NaBa2Ni3O6 (Fmmm): calculated and measured properties

Volume: calculated: PBE+U 14.26 Å³/atom | measured: 13.98 Å³/atom (diffraction)